Simulation summary

formula, space group, system, functional, remark, result, experimental value
rhombohedral HfPbS3, "R3c, #161", -, PET-OMat-S (machine-learned potential), -, atomic volume 24.3 Å3/atom, HfPbS3 (Pnma): volume 23.40 Å³/atom (diffraction)
orthorhombic Cu2GeSSe2, "Cmc21, #36", -, PET-MAD-S 1.6 (machine-learned potential), -, Hill shear modulus 27.48 GPa; VRH-averaged elastic modulus E 72.44 GPa; Poisson's ratio (Hill) 0.318; aggregate compressional wave velocity VP 4.417 km s⁻¹; transverse acoustic velocity vT in polycrystalline form 2.282 km s⁻¹; Debye temperature from elastic wave velocities 278.2 K, -
cubic AlHgCoRh, "F-43m, #216", -, r2SCAN meta-GGA, "doubtful: the cells may be in different spin or electronic states, so their differences needn't come from the stated change", atomic volume 14.9 Å3/atom, -
monoclinic ordered Mg0.5Zn0.5S0.5Te0.25Se0.25, "Pm, #6", -, r2SCAN meta-GGA, -, strong optical absorption onset E_onset at 10 μm⁻¹ 3.829 eV; reflectance at 589 nm 18.25 %; n at 589 nm 2.492; optical constant k at λ = 589 nm 0.015; n at 193 nm 2.413; optical constant k at λ = 193 nm 1.824, -
tetragonal ZnIr3Cr2, "P4/mmm, #123", -, DFT (PBEsol), -, atomic volume 13.0 Å3/atom, -
tetragonal MgB2SiN4, "I-42m, #121", -, SevenNet-0 (machine-learned potential), -, elastic tensor component C44 183.9 GPa; Poisson's ratio (Hill) 0.270; aggregate compressional wave velocity VP 12.00 km s⁻¹; transverse acoustic velocity vT in polycrystalline form 6.741 km s⁻¹; Debye temperature from elastic wave velocities 1106 K, -
trigonal Bi3Al2Ga, "P3m1, #156", -, optPBE-vdW, -, Hill shear modulus 20.44 GPa; VRH-averaged elastic modulus E 51.73 GPa; elastic tensor component C11 68.23 GPa; elastic tensor component C12 25.62 GPa; elastic tensor component C13 15.83 GPa; elastic tensor component C33 79.44 GPa, -
trigonal Sr3Fe3Si2NbO14, "P321, #150", magnetic configuration: parallel, r2SCAN meta-GGA, -, net magnetization 0.65 μB/atom, -
monoclinic Ag4Pt4ScY3, "Cm, #8", -, HSE06 hybrid DFT, -, calculated E_gap 0.00 eV, -
orthorhombic Ni4Fe5Si3, "Imm2, #44", -, DFT (PBEsol), -, atomic volume 10.8 Å3/atom, -
Ag7Cu, Cmmm, -, DFT (PBEsol), without LO-TO splitting, highest Γ-point phonon frequency 184 1/cm, -
Mo2VReS8, Imm2, -, HSE06+D3(BJ), -, calculated minimum vertical band gap 1.859 eV, -
In2SnGeGa2Se6, Amm2, -, rMS-RPBEl, -, DOS near EF (about ±0.4 eV) 0.359 states/eV per atom, -
monoclinic AlGa4N3As2, "Cm, #8", -, DFT (PBEsol), -, DOS near EF (about ±0.2 eV) 0.049 states/eV per atom, -
FePd6Ni2, Fmmm, "+2.4% biaxial strain in the (001) plane, other dimensions held", EAM (force field), -, strain-induced change in total energy 17.34 meV per atom; average in-plane stress (tensile positive) 7.997 GPa, -
rhombohedral GeSi5, "R32, #155", -, r2SCAN meta-GGA, -, formation enthalpy 0.02 eV per atom, -
hexagonal HgKRbSb, "P-6m2, #187", -, HSE06 hybrid DFT, doubtful: it includes the strain energy of another functional's geometry, formation enthalpy -0.30 eV per atom, -
WCoCu4, F-43m, -, MACE-MPA-0 (machine-learned potential), -, lowest ω_opt(Γ) (< 0 if imaginary) 62.35 1/cm, -
monoclinic ordered In0.5Al0.5Se0.25S0.75, "C2/m, #12", -, r2SCAN meta-GGA, doubtful: it includes the strain energy of another functional's geometry, formation enthalpy -0.92 eV per atom, -
trigonal ordered Mg0.75Zn0.25S0.5Se0.5, "P3m1, #156", -, DFT (PBEsol), -, formation enthalpy -1.14 eV per atom, -
orthorhombic CdGeMg2O4, "Pmm2, #25", constrained to the CdSnMg2O4 lattice, rev-vdW-DF2, -, median optical excitation energy 4.719 eV, -
monoclinic ZnAu6Mn, "C2/m, #12", -, MS1, -, DOS near EF (about ±0.2 eV) 0.347 states/eV per atom; spin polarization ratio near the Fermi energy -19.17 %; maximum local spin moment 4.203 Bohr magnetons, -
Gd3Ag3Si2Ge, P-62m, -, r2SCAN meta-GGA, -, elastic tensor component C13 65.97 GPa; elastic tensor component C33 154.4 GPa; elastic tensor component C44 66.80 GPa; maximum local spin moment 7.053 Bohr magnetons; Poisson's ratio (Hill) 0.251; aggregate compressional wave velocity VP 4.405 km s⁻¹, -
MnNi2Al, Cmmm, on the lattice of MnPt2Al, DFT (PBEsol), -, ⟨dNN⟩ 2.675 Å; mean bond length between the Ni site and its 12 nearest neighbours 2.726 Å, -
tetragonal Co4TaGe6, "I-42m, #121", constrained to the HfCo4Ge6 lattice, r2SCAN meta-GGA, "doubtful: the average over energy may be far from the value at the Fermi level itself, and can even change the other way", DOS near EF (about ±0.4 eV) 0.500 states/eV per atom, -
tetragonal Au5TiAs, "P4/mmm, #123", -, r2SCAN meta-GGA, -, net magnetization 0.14 μB/atom, -
AsCl3, R-3, -, rev-vdW-DF2, -, atomic volume 28.6 Å3/atom, -
cubic Co4FeZr, "F-43m, #216", -, PBEsol+DMFT, -, max. long-lived d moment (PM state) 2.569 Bohr magnetons; maximum short-time (τ = 0) d-shell moment 2.773 Bohr magnetons, -
Ni3P2, P-4m2, +1% uniaxial strain along [100], HSE06 hybrid DFT, -, DOS near EF (about ±0.2 eV) 0.415 states/eV per atom; strain-induced change in total energy -0.307 meV per atom; uniaxial tensile stress (negative in compression) -0.303 GPa, -
L10 PtFe, "P4/mmm, #123", -, MACE-MPA-0 (machine-learned potential), -, lowest ω_opt(Γ) (< 0 if imaginary) 146.1 1/cm, -
orthorhombic TiYNO2, "I212121, #24", -, DFT (PBEsol), without LO-TO splitting, highest Γ-point phonon frequency 869 1/cm, -
Ta2MnNi, P4/mmm, -, SOGGA, -, formation enthalpy -0.16 eV per atom, -